Calculated properties

We ran SevenNet-0 (machine-learned potential) on AgCsO (I4/mmm) and found that its atomic volume is 28.6 Å³/atom. Measurements on it find a volume of 26.96 Å³/atom (diffraction).
When Cu3Pt (P-6m2) is calculated with optB88-vdW (remark: doubtful: it includes the strain energy of another functional's geometry), the formation energy is -0.03 eV per atom. Measurements on Cu3Pt (Pm-3m) find a formation enthalpy of -43.2 kJ/mol.
When HfO6Pb2Sn (P4/mmm) (under an applied pressure of 10 GPa) is calculated with MACE-MPA-0 (machine-learned potential), the atomic volume is 13.4 Å³/atom.
When Mg6CdFeO8 (P4/mmm) (-0.5% biaxial strain in the (001) plane) is calculated with DFT-PBE, the largest atomic spin magnetic moment is 3.543 μ_B, the total energy per atom referenced to zero strain is 0.535 meV atom⁻¹ and the avg. in-plane stress (+ = tension) is -1.075 GPa.
When GaInO3 (R32) (ε_biax = -1.5% in the (10-10) plane) is calculated with DFT-PBEsol, the atomic volume is 11.0 Å³/atom. When unstrained GaInO3 (P63/mmc) is measured, the volume is 11.42 Å³/atom (diffraction).
We ran DFT-PBEsol on Br6Cs3Lu (Fm-3m) (under an applied pressure of 0.5 GPa) and found that its calculated minimum direct band gap is 4.116 eV.
When CdHgTe3Zn (Imm2) is calculated with DFT-r2SCAN, the electron effective mass m* is 0.06 mₑ.
We ran rev-vdW-DF2 on AsClMgZn (P3m1) (remark: doubtful: the cell's symmetry or starting geometry may have kept it from a lower structure) and found that its atomic volume is 26.5 Å³/atom.
When HfSe8TiZr2 (R3m) is calculated with DFT-PBEsol, the density is 6.976 g/cm³, the average nearest-neighbor distance is 2.633 Å, the lattice constant a is 4.917 Å, the cell parameter along the c axis is 35.49 Å and the average first-shell bond length around the Se site is 2.997 Å.
We ran DFT-PBEsol on H3O9P3Sc2 (P63/m) (ε_biax = +3.6% in the (0001) plane) and found that its calculated band gap is 4.48 eV.
When Ge2HfO8Si (Cmm2) is calculated with DFT-PBEsol, the G_VRH is 130.5 GPa, the Young's modulus (Voigt–Reuss–Hill average) is 330.8 GPa and the hole conductivity effective mass (directional harmonic mean) is 1.579 mₑ.
We ran PET-OMat-S (machine-learned potential) on AlCdPtSc (F-43m) and found that its elastic modulus C11 is 95.02 GPa, its elastic modulus C12 is 107.4 GPa and its elastic modulus C44 is 59.11 GPa.
We ran DFT-PBE on CGe (Cm) and found that its closest interatomic contact involving germanium is 1.965 Å.
We ran WC on AgInSn2 (P-3m1) and found that its calculated band gap is 0.00 eV.
When wurtzite BN (ε_biax = +1% in the (10-10) plane) is calculated with DFT-PBE, the calculated band gap is 5.20 eV. Experiment gives unstrained BN (hexagonal, P63/mmc) a band gap of 6.4 eV (approximate).
We ran DFT-PBE on Ga2S3SeTl2 (Pm) and found that its calculated minimum direct band gap is 1.107 eV.
We ran DFT-PBEsol on MgHgSe2 (R3m) (at 4.5 GPa) and found that its calculated band gap is 0.36 eV.
When monoclinic O3W (P21/c) (ε_biax = -1% in the (001) plane) is calculated with DFT-PBEsol, the lattice constant a is 7.539 Å, the lattice constant b is 7.423 Å, the cell parameter along the c axis is 7.743 Å, the density is 7.109 g/cm³, the average nearest-neighbor distance is 1.810 Å and the minimum first-shell coordination distance d_min of O is 1.782 Å. As measured, O3W (monoclinic, P21/c) has a = 7.297, b = 7.528, c = 7.68 Å (powder, P21/n setting, XRD Rietveld refinement, on the paper's own axes). As measured, unstrained O3W (P21/c) has a density of 7.16 g/cm³ (specific gravity).
We ran rev-vdW-DF2 on Mo4SSeTe6 (Pm) (-1.5% [010] uniaxial strain) and found that its lattice constant a is 5.997 Å, its lattice constant b is 3.405 Å, its cell parameter along the c axis is 13.91 Å, its density is 7.370 g/cm³, its average nearest-neighbor distance is 2.603 Å and its minimum first-shell coordination distance d_min of S is 2.419 Å.
We ran DFT-PBEsol on NiO6Ti2Zn (R3) (remark: doubtful) and found that its electron effective mass m* is 2.85 mₑ.
When Te8TiW (P422) (ε_biax = +2.4% in the (001) plane) is calculated with DFT-PBEsol, the perpendicular strain ε_⊥ along the (001) normal is -0.850 %.
When Bi2Sb2SnTe7 (P3m1) (ε_biax = +2.4% in the (0001) plane) is calculated with PBE0@PBE (remark: doubtful: the step to a band edge, which was taken from another method's bands, may not hold here), the calculated band gap is 0.64 eV.
We ran DFT-r2SCAN on In8N5P3 (P3m1) and found that its atomic volume is 19.0 Å³/atom.
When Co8Mo2NbTi (P3m1) is calculated with SevenNet-l3i5 (machine-learned potential), the formation energy is -0.20 eV per atom.
We ran PET-OMat-S (machine-learned potential) on Al2GaN3 (P3m1) (P3m1 chemical order, 33% hetero-pairs) and found that its formation energy is -1.14 eV per atom.
When GaIn2P3 (I-4m2) (-3% biaxial strain in (001), no Poisson relaxation) is calculated with DFT-r2SCAN (remark: without LO-TO splitting), the maximum zone-center phonon frequency (no LO-TO splitting) is 376 cm⁻¹.
When HfNbTi2O8 (Pmmm) (+1% biaxial strain in the (001) plane) is calculated with SevenNet-0 (machine-learned potential), the atomic volume is 11.8 Å³/atom.
When an ultrathin sheet of GeSe (biaxial in-plane strain ε = -3%) is calculated with DFT-PBEsol, the average nearest-neighbor distance is 2.518 Å, the thickness d from the bottommost to the topmost atom is 2.719 Å, the minimum first-shell coordination distance d_min of Se is 2.518 Å and the longest Se bond length in the first coordination shell is 2.664 Å.
We ran DFT-PBE on ordered In0.8Al0.2Sb (Cm) (remark: doubtful: it includes the strain energy of another functional's geometry) and found that its formation energy is -0.13 eV per atom.
When half-Heusler HfPdSn is calculated with DFT-PBEsol, the G_VRH is 64.06 GPa, the Young's modulus (Voigt–Reuss–Hill average) is 166.5 GPa, the elastic modulus C11 is 208.1 GPa, the elastic modulus C12 is 103.6 GPa and the elastic modulus C44 is 73.42 GPa.
When S2Se2TaW (P-6m2) (ε_biax = +1.5% in the (0001) plane) is calculated with r²SCAN+D3(BJ), the lattice constant a is 3.361 Å, the cell parameter along the c axis is 12.54 Å, the density is 7.939 g/cm³, the average nearest-neighbor distance is 2.509 Å, the minimum first-shell coordination distance d_min of W is 2.542 Å and the longest W bond length in the first coordination shell is 2.542 Å.
When Co3Fe5 (Im-3m) is calculated with DFT (LDA), the calculated band gap is 0.00 eV.